DFT results

Formula, Space group, Case, Method, Remark, Result, experiment
Ag2TiN2, "P-3m1, trigonal", -, r2SCAN meta-GGA, -, electronic density of states near the Fermi level (within about 0.2 eV) 0.237 states/eV per atom; G_VRH 51.78 GPa; VRH-averaged elastic modulus E 140.0 GPa; C11 293.2 GPa; C12 109.0 GPa; C13 102.2 GPa, -
Zn4SbP3Br4, "Cm, monoclinic", lattice parameters set to Zn4SbP3I4 values, r²SCAN+D3(BJ), -, average nearest-neighbour interatomic distance 2.392 angstrom; average nearest-neighbor distance at the 2-coordinate Br site 2.463 angstrom, -
Na2AgBi3ZrS8, C2/m, -, r2SCAN meta-GGA, -, V/N 24.2 A^3/atom, -
NiCrSb2, P63/mmc, -, DFT (PBEsol), not the ground state; without LO-TO splitting, top zone-centre optical mode 229 cm^-1, -
Mn3GaVSe8, "R3m, rhombohedral", biaxially strained by -1% in the (0001) plane, HSE06 hybrid DFT, doubtful, magnetization M 0.54 μB/atom, -
LiAlO2, I-42d, -, r2SCAN meta-GGA, -, enthalpy of formation -3.00 eV/atom, "LiAlO2 (P41212): formation enthalpy = -1188 kJ/mol, or -3.079 eV/atom (298.15 K, isoperibol solution calorimetry)"
HfZrTiVS8, "P2/m, monoclinic", -, rev-vdW-DF2, -, V/N 20.0 A^3/atom, -
PuGe, Pnma, +1% biaxial strain in the (100) plane, DFT (PBEsol), -, calculated band-gap energy 0.00 eV, -
PbFBr, "P4/nmm, tetragonal", -, HSE06 hybrid DFT, doubtful: it includes the strain energy of another functional's geometry, energy relative to the Cmcm phase -20.78 meV/atom, -
Ga3B3As4Bi2, "P3m1, trigonal", +3% [11-20] uniaxial strain, r2SCAN meta-GGA, doubtful: the result may have an error that comes from the set-up or the analysis, longest Ga bond length in the first coordination shell 2.455 angstrom, -
Mg2CoSn, P63/mmc, -, PET-OMat-S (machine-learned potential), -, G_VRH 36.74 GPa; VRH-averaged elastic modulus E 94.18 GPa; C11 136.3 GPa; C12 74.36 GPa; C13 36.86 GPa; C33 99.58 GPa, -
MgHfPd2, "Fm-3m, cubic", -, BLYP, -, C44 44.01 GPa; Poisson's ratio (Hill) 0.358; polycrystalline longitudinal sound velocity 4.228 km/s; polycrystalline transverse sound velocity 1.986 km/s; θ_D from elastic constants 253.8 K, -